Simulation summary

1. SnZrBa₂O₆ (space group P4/mmm, tetragonal), -2% uniaxial strain along [001]: HSE06@PBE calculated Eg 4.24 eV; vs experiment: unstrained BaZr0.5Sn0.5O3 (alloy, Pm-3m): band gap 4.2 eV (UV-vis diffuse reflectance at room temperature)
2. B-Ta₂O₅: r2SCAN+rVV10 hole effective mass mh* harmonically averaged over directions 3.866 m₀
3. ZrHf₃O₈ (space group Amm2, orthorhombic), +1.5% biaxial strain in the (001) plane, other dimensions held: SevenNet-0+D3(BJ) (machine-learned potential) total energy per atom referenced to zero strain 8.934 meV/atom, average in-plane stress (σxx + σyy)/2 (tensile > 0) 8.372 GPa
4. PbBaBr₆ (space group R3̄m, rhombohedral): WC (remark: doubtful: it includes the strain energy of another functional's geometry) formation energy per atom -1.19 eV per atom
5. KLaIrO4 (space group I4mm): SevenNet-l3i5 (machine-learned potential) formation energy per atom -1.84 eV per atom
6. WS2 (space group P63/mmc), +3.6% biaxial strain in the (0001) plane: GFN1-xTB (tight binding) hole effective mass mh* harmonically averaged over directions 0.559 m₀, total energy per atom referenced to zero strain 30.72 meV/atom, average in-plane stress (σxx + σyy)/2 (tensile > 0) 7.569 GPa; vs experiment: WS2 (single-layer 2H, P63/mmc): hole mass 0.45 m_e (monolayer, doped, 85 K, ARPES)
7. Hf3ZrSe5Te3 (space group Pm), -1.5% biaxial strain in the (001) plane: r2SCAN+rVV10 total energy per atom referenced to zero strain 4.021 meV/atom, average in-plane stress (σxx + σyy)/2 (tensile > 0) -1.550 GPa
8. Hg₅S₄Te (space group I4̄m2, tetragonal): DFT-LDA frequency of the lowest Γ-point optical mode (negative values denote imaginary frequencies) 10.98 cm^-1
9. β-Li₃N (space group P6₃/mmc, hexagonal), +2.25% biaxial strain in the (10-10) plane: MACE-MPA-0 (machine-learned potential) mean atomic volume 8.9 A^3/atom; vs experiment: unstrained Li3N (P6/mmm): volume 11.36 Å³/atom (diffraction)
10. ZnMg₂O₃ (space group P3̄m1, trigonal), +3% biaxial strain in the (0001) plane: PET-OMat-S (machine-learned potential) total energy per atom referenced to zero strain 18.17 meV/atom, average in-plane stress (σxx + σyy)/2 (tensile > 0) 9.487 GPa
11. FePtNi6 (space group P4/mmm): DFT (PBEsol) density of states within about 0.2 eV of the Fermi energy 1.252 states/eV per atom, spin polarization near EF -62.44 %, maximum spin magnetic moment on a single atom 2.796 μ_B
12. Ti₂NbHfO₈ (space group Cmm2, orthorhombic): SevenNet-0 (machine-learned potential) (remark: without LO-TO splitting) maximum zone-center phonon frequency (no LO-TO splitting) 662 cm^-1
13. Cr₂Na₆O₈BrCl (space group P4mm, tetragonal): DFT (PBE) mean atomic volume 16.9 A^3/atom
14. VHf₄Ta₃Si₈ (space group Pmm2, orthorhombic): PET-OMat-S (machine-learned potential) mean atomic volume 16.7 A^3/atom
15. L10 FeNi (space group P4/mmm, tetragonal): SevenNet-0 (machine-learned potential) mean atomic volume 11.3 A^3/atom; vs experiment: volume 11.49 Å³/atom (diffraction)
16. SrAl2ZrO6 (space group R32), at 4 GPa: DFT (PBEsol) mean atomic volume 9.9 A^3/atom
17. Ge₂MoCrTe₆, 2D form, +1% uniaxial strain in its plane, at right angles to a shortest lattice vector: DFT (PBE) maximum spin magnetic moment on a single atom 2.929 μ_B, total energy per atom referenced to zero strain 0.546 meV/atom, σ2D (uniaxial, tensile positive) 0.494 N/m
18. α-LiIO₃, +2% uniaxial strain along [0001]: DFT-LDA mean atomic volume 12.2 A^3/atom; vs experiment: unstrained LiIO3 (P63): volume 13.44 Å³/atom (diffraction)
19. CuPtCo (space group P3m1, trigonal), +1.5% biaxial strain in the (0001) plane: DFT (PBE) strain along the (0001) plane normal -1.029 %
20. CaCdO₂ (space group P4̄m2, tetragonal): DFT (PBEsol) elastic constant C33 73.69 GPa, elastic constant C44 30.58 GPa, Poisson's ratio (Hill) 0.408, vL (polycrystal) 4.591 km/s, shear sound speed (polycrystalline) 1.806 km/s, elastic Debye temperature θD 238.6 K
21. Ge₂Bi₂SeTe₄ (space group Cm, monoclinic): HSEsol calculated Eg (direct) 0.383 eV
22. MnFe4 (space group I4/mmm), +2% biaxial strain in the (001) plane: SCAN density of states within about 0.2 eV of the Fermi energy 0.747 states/eV per atom, spin polarization near EF -53.89 %, maximum spin magnetic moment on a single atom 3.117 μ_B
23. CoAgAl2 (space group P4/mmm), +2% uniaxial strain along [001]: DFT (r2SCAN) (remark: without LO-TO splitting) maximum zone-center phonon frequency (no LO-TO splitting) 353 cm^-1
24. rock-salt TiN: DFT (PBEsol) mean atomic volume 9.3 A^3/atom; vs experiment: volume 9.49 Å³/atom (diffraction)